Formula & Space group & System & Method & Remark & Result & experiment \\
\hline
wurtzite cadmium telluride & P63mc & - & PBE+D3(BJ) & without LO-TO splitting & highest zone-center phonon frequency 147 cm-1 & CdTe (F-43m): highest zone-centre phonon 141 cm⁻¹ (Raman scattering) \\
Ni2 Sc1 & Fd-3m & - & PET-OMAD-S (machine-learned potential) & - & volume 13.2 Å³/atom & volume 13.84 Å³/atom (diffraction) \\
Cs1 F6 Rb1 Sn1 & P3m1 & - & DFT-PBEsol & - & lattice constant a 6.181 Å; lattice constant c 4.908 Å; density 4.613 g/cm³; mean distance to the nearest neighbour 2.220 Å; shortest distance from Sn to its first shell of neighbours 1.991 Å; longest distance from Sn to its first shell of neighbours 1.994 Å & - \\
CsCl-type cesium iodide & - & at a pressure of 4 GPa & DFT-r2SCAN & - & volume 40.3 Å³/atom & CsI (Pm-3m) at ambient pressure: volume 47.62 Å³/atom (diffraction) \\
La2 Na2 O10 Ti3 & I4/mmm & at a pressure of 8 GPa & DFT-PBEsol & - & lattice constant a 3.777 Å; lattice constant c 27.72 Å; density 5.268 g/cm³; mean distance to the nearest neighbour 1.968 Å; shortest distance from O to its first shell of neighbours 1.723 Å; longest distance from O to its first shell of neighbours 1.934 Å & La2 Na2 O10 Ti3 (I4/mmm) at ambient pressure: a = 3.836, c = 28.538 Å (powder XRD) \\
B1 Ga1 P2 & P-4m2 & - & DFT-r2SCAN & - & elastic constant C33 239.8 GPa; elastic constant C44 107.3 GPa; Poisson's ratio (Hill average) 0.196; Vickers hardness (empirical estimate) 13.77 GPa; longitudinal speed of sound in a polycrystal 7.986 km/s; transverse speed of sound in a polycrystal 4.912 km/s & - \\
Ge1 O4 Ti1 & Pmn21 & - & MACE-MPA-0 (machine-learned potential) & - & formation energy -2.48 eV/atom & - \\
Ge1 P4 Sn2 & P21/m & - & LAK & - & volume 28.5 Å³/atom & - \\
MnSbSe2I & C2/m & spins ferromagnetic & DFT (LDA) & - & largest spin moment on one atom 4.424 μB & - \\
Pd4GeSi & Pmmn & - & DFT-PBE & - & density 9.771 g/cm³; mean distance to the nearest neighbour 2.497 Å; lattice constant a 4.378 Å; lattice constant b 5.681 Å; lattice constant c 7.194 Å; mean distance from the Pd site to its first shell of neighbours 2.799 Å & - \\
Ga3AlAs4 & P3m1 & -0.75% uniaxial strain along [0001] & DFT-PBE & - & volume 23.6 Å³/atom & - \\
Mo1 N2 Zr1 & C2/m & (001) biaxial strain, ε = -1.6% & DFT-PBEsol & - & lattice constant a 14.99 Å; lattice constant b 2.975 Å; lattice constant c 5.794 Å; density 8.300 g/cm³; mean distance to the nearest neighbour 2.169 Å; shortest distance from Mo to its first shell of neighbours 2.120 Å & - \\